With DFT-HSE06, we obtain for NbBO4 [I41/amd, tetragonal] a computed bandgap energy of 4.28 eV.
Calculations on SnHgK2Se4 [I-42m, tetragonal] with DFT-HSE06 yield a computed bandgap energy of 2.44 eV. Measurements on SnHgK2Se4 (tetragonal) find a band gap of 2.01 eV.
Calculations on gamma-TeO2 [P212121] with G0W0 with spin-orbit coupling yield a computed bandgap energy of 4.68 eV. Experimentally, TeO2 (P41212) has a band gap of 3.58 eV (powder, 295 K, diffuse reflectance).
With DFT-HSE06, we obtain for La3GaSe2 [Fddd] a computed bandgap energy of 0.00 eV.
Calculations on GaPdBa2 [R3m, rhombohedral] with optB86b-vdW yield a computed bandgap energy of 0.00 eV.
Calculations on RhAsS [P213, cubic] with DFT-HSE06 yield a computed bandgap energy of 1.92 eV. As measured, RhAsS (phase not stated) has a band gap of 1.2 eV.
With DFT-HSE06, we obtain for V15Sr24SbO64 [R3m, rhombohedral] a computed bandgap energy of 5.24 eV.
With DD-r2SCANH with spin-orbit coupling, we obtain for Ca3As4 [Fdd2, orthorhombic] a computed bandgap energy of 1.03 eV.
With DD-RSH-CAM, we obtain for Pr15SbI16O80 [C2, monoclinic] (remark: 4f levels left out) a computed bandgap energy of 3.90 eV.
Calculations on double perovskite TaNdSr2O6 with DFT-HSE06 (remark: 4f levels left out) yield a computed bandgap energy of 5.29 eV.
With DFT-r2SCAN, we obtain for Sn2Hg3Ag4Se9 [P1, triclinic] a computed bandgap energy of 0.33 eV.
With DFT-r2SCAN, we obtain for wurtz-stannite copper cadmium tin sulphide a computed bandgap energy of 0.32 eV. In experiments on Cu2CdSnS4 (I-42m), the band gap is 1.38 eV.
Calculations on PdPS [P1] (no spin) with HSE06+D3 yield a computed bandgap energy of 0.30 eV. Experimentally, PdPS (Pbcn) has an optical gap of 1.38 eV (single crystal, 298 K, optical transmission).
With HSEsol, we obtain for CaAl2Te4 [P4/nbm] a computed bandgap energy of 1.97 eV.
With DD-r2SCANH with spin-orbit coupling, we obtain for defect chalcopyrite CdGa2Te4 [I-4] a computed bandgap energy of 1.88 eV.
Calculations on V3In12PtO28 [P1, triclinic] with DFT-HSE06 yield a computed bandgap energy of 1.34 eV.
With DFT-HSE06, we obtain for AlZnAsS [R3m, rhombohedral] a computed bandgap energy of 2.27 eV.
Calculations on ZnMg2O3 [P-3m1, trigonal] with r2SCANh yield a computed bandgap energy of 4.89 eV.
With DFT-r2SCAN, we obtain for Ta11LiSi24 [C2, monoclinic] a computed bandgap energy of 0.00 eV.
With DFT-r2SCAN, we obtain for Ba4Ti4O11 [P4/mmm] a computed bandgap energy of 0.00 eV.
Calculations on Ga2ZnGeN4 [Pmn21, orthorhombic] with DD-r2SCANH with spin-orbit coupling yield a computed bandgap energy of 3.69 eV. When Ga2ZnGeN4 (alloy, P63mc) is measured, the band gap is 3.02 eV.
With DFT-HSE06, we obtain for CsSbTeO6 [Imma, orthorhombic] a computed bandgap energy of 2.75 eV.
With DD-r2SCANH with spin-orbit coupling, we obtain for Mg3TeO6 [R-3] a computed bandgap energy of 7.10 eV.
Calculations on AgAl3As2Te2 [Pm] with DFT-HSE06 yield a computed bandgap energy of 1.19 eV.
With an optimally tuned hybrid with spin-orbit coupling, we obtain for SnTi3O8 [P2, monoclinic] a computed bandgap energy of 4.24 eV.
Calculations on Mg6Se5S [C2/m, monoclinic] with G0W0 with spin-orbit coupling yield a computed bandgap energy of 3.53 eV.
With DFT-r2SCAN, we obtain for Bi7Al16NbSe32 [I4] a computed bandgap energy of 1.00 eV.
With DFT-HSE06, we obtain for Zr5Sc2O13 [R3, rhombohedral] a computed bandgap energy of 5.57 eV.
Calculations on Cd5Te4Se [Imm2] with DD-r2SCANH with spin-orbit coupling yield a computed bandgap energy of 1.48 eV. In the lab, Cd5Te4Se (alloy, F-43m) shows a band gap of 1.43 eV (photoluminescence).
With GW (G0W0 from r2SCAN), we obtain for Bi3AsSe3 [P21/m, monoclinic] (start: r²SCAN) a computed bandgap energy of 0.91 eV.
Calculations on AgCd2AlSe4 [I-42m] with an optimally tuned hybrid with spin-orbit coupling yield a computed bandgap energy of 2.35 eV.
With DFT-HSE06, we obtain for Ga2MgSiN4 [Pmn21, orthorhombic] a computed bandgap energy of 4.46 eV.